According to G0W0 from HSE06, Mo3Zn2O8 in P63mc (after r2SCAN+U structural relaxation) has a calculated bandgap of 3.3 eV. In the lab, it shows a band gap of 1.75 eV (polar hexagonal A2Mo3O8 (kamiokite type), single crystal, optical transmittance).
According to PBE, 312 MAX phase Ti3GeC2 has a K0 of 175 GPa. When it is measured, the bulk modulus is 169 GPa (sound velocities).
At the RPBE level, rutile-type manganese(II) fluoride shows a longitudinal sound speed of 5.43 km/s, a shear-wave speed of 2.69 km/s and a Debye temperature of 363 K. In experiments on MnF2 (P42/mnm), the longitudinal speed of sound is 5.738 km/s (rutile, 298 K, isotropic Hill average from single-crystal elastic constants, resonance), the transverse speed of sound is 2.802 km/s (rutile, 298 K, isotropic Hill average from single-crystal elastic constants, ultrasonic pulse) and the Debye temperature is 393 K (from elastic constants).
At the revPBE level, Th3Si2 in P4/mbm shows a formation enthalpy of -0.7 eV per atom. When it is measured, the formation enthalpy is -279.6 kJ/mol (298 K).
At the LDA level, orthorhombic gadolinium scandate (remark: in its own antiferromagnetic order) shows a net magnetic moment μ of 0.0 μB per atom.
According to r²SCAN+D3, palladium thiophosphate in P-3m1 has a volume per atom of 23 Å³/atom. Experiment gives Pd3P2S8 (P-3m1) a volume of 22.54 Å³/atom (diffraction).
At the r²SCAN+D4 level, LiCa3OsO6 in R-3c shows a formation enthalpy of -2.6 eV per atom.
At the RPA level, LuSi in Cmcm (on the r2SCAN structure) shows a cohesion energy of 4.95 eV per atom.